Formula & Space group & System & Functional & Remark & Result & experiment \\
\hline
Ca2SnO4 & Pbam & - & vdW-DF-cx & - & computed band gap 2.7 eV & band gap 5.05 eV \\
WGeSi & I4mm & -3% biaxial strain in the (001) plane, other dimensions held & DFT (PBEsol) & - & density of states within about 0.2 eV of the Fermi level 0.168 states/eV per atom; mean Fermi velocity 5.355 10⁵ m/s; energy relative to the unstrained cell 46.93 meV/atom; mean in-plane stress, positive in tension -18.41 GPa & - \\
Cs2ZnS2 & Ibam & +3% equibiaxial strain in (001) & HSE06@PBE & - & computed smallest direct gap 3.976 eV & - \\
SrBiSbO6 & P312 & pressure: 20 GPa & DFT (PBEsol) & - & volume 13 Å³ per atom & - \\
Mg3ZnSe4 & P-43m & - & DFT (r2SCAN) & - & volume 25 Å³ per atom & - \\
MoSSe & - & sheet, +1.5% uniaxial strain in its plane, at right angles to a shortest lattice vector, other dimensions held & DFT (PBEsol) & doubtful & ionization energy 6.1 eV & - \\
HfNiSn & F-43m & constrained to the HfPdSn lattice & DFT (r2SCAN) & - & magnetic moment 0.0 μB per atom & - \\
ScCuCr2S4 & P4/mmm & - & RPBE & - & largest spin moment on one atom 0.782 μB & - \\
NbW & Cmmm & - & PET-OMat-S (machine-learned potential) & - & volume 17 Å³ per atom & - \\
RhCu & P-6m2 & - & DFT (PBEsol) & - & density 10.89 g/cm³; mean distance to the nearest neighbour 2.611 Å; lattice constant a 2.625 Å; lattice constant c 4.253 Å; mean distance from the Rh site to its 12 nearest neighbours 2.618 Å & - \\
monoclinic HfO2 & P21/c & - & DFT (PBEsol) & - & shortest distance from Hf to another atom 2.041 Å & - \\
Fe7Pt8Mn & Cmmm & - & SevenNet-0 (machine-learned potential) & - & formation energy -0.2 eV per atom & - \\
beta-NiAl & - & - & DFT (PBEsol) & - & volume 12 Å³ per atom & volume 11.96 Å³/atom (diffraction) \\
orthorhombic Ni2Ge & - & -1% equibiaxial strain in (100) & DFT (PBE) & - & lattice constant a 5.235 Å; lattice constant b 3.798 Å; lattice constant c 7.214 Å; density 8.800 g/cm³; mean distance to the nearest neighbour 2.382 Å; shortest distance from Ni to its first shell of neighbours 2.361 Å & - \\
La2Ni2ZnB2 & C2/c & - & DFT (PBE) & - & volume 16 Å³ per atom & - \\
Cd3ZnTe2Se2 & Cmm2 & - & DFT (LDA) & doubtful: the gap is so narrow that the bands may be inverted & hole mass (harmonic mean over directions) 0.073 m_e & - \\